Simulation summary

Task: estimate the PET-MAD-S 1.6 (machine-learned potential) result for a (110) slab of Ge2 Li1 N3 [Cmc21, No. 36] (slab thickness = 4.8 Å).
Answer: surface energy 1.49 J/m2

Q: What does HSE06@PBE give for the (110) surface of chalcopyrite AgGaS2 [I-42d] (4.1 Å film)?
A: The computed bandgap is 3.64 eV.
Measurements on bulk AgGaS2 (I-42d) find a band gap of 2.65 eV.

Task: estimate the PBE+D3 result for an O_N center (site 1 of 8) in Ge1 N8 Si5 [Pm, No. 6] (1 out of 16) (remark: doubtful: it includes the strain energy of another functional's geometry).
Answer: substitution energy E_sub 0.16 eV

Task: estimate the rev-vdW-DF2 result for vanadium replacing W in Mo1 Se2 Te2 W1 [P3m1, No. 156] (1 out of 4).
Answer: a-axis length 3.431 angstrom, lattice constant c 13.42 angstrom, ⟨d_NN⟩ (dopant site, 6-fold coordination) 2.595 angstrom and lattice volume change on a per-atom basis -0.585 %

Task: estimate the RPBE result for Co1 Cu1 [P63/mmc, No. 194].
Answer: density of states N(E) averaged over approximately E_F ± 0.2 eV 0.988 states/eV per atom, Fermi-surface average of v_F 3.155 10⁵ m/s, spin polarization ratio near the Fermi energy -66.77 % and largest single-site spin moment (m_max) 1.528 Bohr magnetons

Task: estimate the optB88-vdW result for a Sn_Ge^0 center in C1 Ge1 Si1 Sn1 [R3m, No. 160] (28-atom supercell, -2% in-plane biaxial strain, (0001)-oriented in the ordered crystal's frame, pure-element reservoirs) (remark: doubtful: it includes the strain energy of another functional's geometry).
Answer: defect formation energy 1.28 eV

Task: estimate the PBEsol result for a Ga_Hg center (next to 1 Se and 3 Te) in Hg2 Se1 Te1 [R3m, No. 160] (1 out of 14).
Answer: a-axis length 4.466 angstrom, lattice constant c 21.89 angstrom, ⟨d_NN⟩ (dopant site, 4-fold coordination) 2.597 angstrom and lattice volume change on a per-atom basis -0.809 %

Q: What does PBEsol give for a (100) slab of Mg1 O2 Zn1 [Pmn21, No. 31] (slab thickness = 8.2 Å)?
A: The E_vac − E_CBM is 3.61 eV.

Task: estimate the PBE+D3 result for a (110) slab of Se2 Si1 [I-42d, No. 122] (slab thickness = 8.0 Å).
Answer: IP 6.00 eV

Task: estimate the PBE result for a (11-20) slab of As1 Ga2 Sb1 [P3m1, No. 156] (slab thickness = 6.3 Å).
Answer: E_vac − E_CBM 4.47 eV

Task: estimate the r²SCAN result for In substituting for Si in Heusler Co2MnSi [Fm-3m] (1 in 8) (remark: doubtful: the average over energy may be far from the value at the Fermi level itself, and can even change the other way).
Answer: spin polarization ratio near the Fermi energy 81.45 %

Q: What does PBEsol give for a (11-20) slab of wurtzite ZnS (slab thickness = 5.8 Å)?
A: The E_vac − E_CBM is 3.14 eV.
As measured, ZnS (phase not stated) has an electron affinity of 3.9 eV (300 K).